TaFeCo intermetallic (#74)
functional: r²SCAN
formation enthalpy: -0.1 eV/atom

Ca3Y2Hf7Al2Te5 (#139)
functional: GGA-PBEsol
density: 7.96 g/cm³
signed distance to the hull of all other phases (positive above): 28 meV atom⁻¹
total density of states (TDOS) at EF: 0.49 per eV per atom

(100) Gd3TaO4N2 surface (#36)
functional: r²SCAN
specific surface energy: 1.1 J m-2

calcium tin nitride (CaSnN2) (#194)
functional: an estimate of Ce³⁺'s light (r²SCAN+U ΔSCF and a learned potential's force constants)
estimated Stokes shift of the Ce³⁺ emission: 0.22 eV
estimated FWHM of each of the two Ce³⁺ emission bands at 300 K: 210 meV

KNaAgSeCl (Cmc21)
functional: DD-RSH-CAM with spin-orbit coupling
computed bandgap: 2.1 eV

barium ruthenate (BaRuO3) (#187)
functional: r²SCAN
area-weighted mean surface energy from the Wulff construction: 0.72 J m-2
Wulff area fraction of the main facet family: 71 %
degree of flatness of the equilibrium particle shape: 1
Wulff shape elongation: 2.34
ECS sphericity: 0.85
formation energy at a particle size of 5 nm: -1.926 eV/atom

calcium palladium arsenide (CaPd2As2) (#139)
functional: r²SCAN
rigidity modulus: 31 GPa
modulus of elasticity: 83 GPa

lutetium pyrosilicate (Lu2Si2O7) (#227)
functional: r²SCAN
ε∞: 3.82
frequency of the softest optical mode at the Brillouin-zone center: 41 cm⁻¹
ω_max(Γ) with LO–TO splitting: 806 cm⁻¹

scandium nickel boride (Sc3Ni7B2) (#194)
functional: GGA-PBEsol
density: 6.69 g/cm³
signed distance to the hull of all other phases (positive above): -13 meV atom⁻¹
total density of states (TDOS) at EF: 0.51 per eV per atom

Sr7Cu16ZnO24 (P1)
functional: r²SCAN
rigidity modulus: 47 GPa
modulus of elasticity: 123 GPa

alpha-SrCr2O4
functional: r²SCAN+U
formation enthalpy: -2.7 eV/atom

CsCu7Sn8 intermetallic (#164)
functional: r²SCAN+rVV10
area-weighted mean surface energy from the Wulff construction: 0.66 J m-2
Wulff area fraction of the main facet family: 41 %
degree of flatness of the equilibrium particle shape: 1.68
Wulff shape elongation: 1
formation energy at a particle size of 5 nm: 0.101 eV/atom

gallium aluminum sulfide (GaAlS2) (#15)
functional: HSE
computed Eg^dir: 2.35 eV
computed band gap including spin-orbit coupling: 2.28 eV

barium zirconium oxide (Ba6ZrO8) (#225)
functional: r²SCAN
bulk modulus B: 80 GPa

La3Fe2Sb6 (P21/m)
functional: r²SCAN
formation enthalpy: -0.8 eV/atom

hafnium tin oxide (Hf2SnO5) (#14), Sc-for-Hf substitution (Sc_Hf)
functional: a hydrogen-like model (on r²SCAN+rVV10's band mass)
remark: a hydrogen-like estimate
dopant acceptor level above the VBM: 0.06 eV
ionization energy of the deepest defect level, measured from the nearer band edge: 0.06 eV

Zn4Po3Se (#121)
functional: r²SCAN
density: 6.89 g/cm³
signed distance to the hull of all other phases (positive above): 23 meV atom⁻¹
energy of cohesion: 2.29 eV/atom

Ru4Rh5 intermetallic (#139)
functional: r²SCAN
net magnetization: 0.0 μB/atom

Ba4AuAsS3 (#194)
functional: r²SCAN
density: 5.41 g/cm³
signed distance to the hull of all other phases (positive above): 2 meV atom⁻¹
energy of cohesion: 4.56 eV/atom
total density of states (TDOS) at EF: 0.01 per eV per atom

Hf2TiN (Immm), (001) surface
functional: r²SCAN
electron work function: 3.4 eV

LuMgAlO4 (Pnma)
functional: HSE
remark: without LO-TO splitting
maximum zone-center phonon frequency (no LO-TO splitting): 785 cm⁻¹

barium lanthanum sulfide (Ba9La2S12) (#12)
functional: r²SCAN+rVV10
bulk modulus B: 46 GPa

cesium scandium nitride (CsSc16N16) (#121)
functional: r²SCAN
V/N: 14 Å3/atom

yttrium tin nitride (Y3SnN) (#194)
functional: r²SCAN
largest site-resolved magnetic moment: 0.13 Bohr magnetons
μ0M: 0.14 T
magnitude of the spin polarization at the Fermi level: 17 %

yttrium gallium tungsten oxide (Y11GaW12O48) (#8)
functional: r²SCAN+U
V/N: 13 Å3/atom

OsIr3 intermetallic (#221)
functional: r²SCAN+rVV10
density: 22.69 g/cm³
energy of cohesion: 7.82 eV/atom
total density of states (TDOS) at EF: 0.787 per eV per atom

Y2Po3 (R-3m)
functional: r²SCAN
density: 6.99 g/cm³
signed distance to the hull of all other phases (positive above): 63 meV atom⁻¹
energy of cohesion: 4.26 eV/atom

Th2Tc2CoNiSi4 (#72)
functional: r²SCAN
largest site-resolved magnetic moment: 0.92 Bohr magnetons
μ0M: 0.00 T
magnitude of the spin polarization at the Fermi level: 0.00 %
energy of the lowest non-ferromagnetic order relative to the ferromagnetic state: -6 meV per magnetic atom

cobalt diboride (CoB2) (#11), nonmagnetic calculation
functional: r²SCAN
formation enthalpy: 0.0 eV/atom

barium calcium hydride (BaCaH4) (#62)
functional: r²SCAN
V/N: 15 Å3/atom

barium lutetium tungsten oxide (Ba3Lu2WO9) (#164), ion: H, by: interstitial, directions: 1
functional: a search for hops corrected in HSE06 (with a learned potential, which alone relaxed some or all structures)
lowest barrier to long-range interstitial H migration with the HSE06 hybrid functional: 0.27 eV

ilmenite-type lithium niobate
functional: HSE
net magnetization: 0.0 μB/atom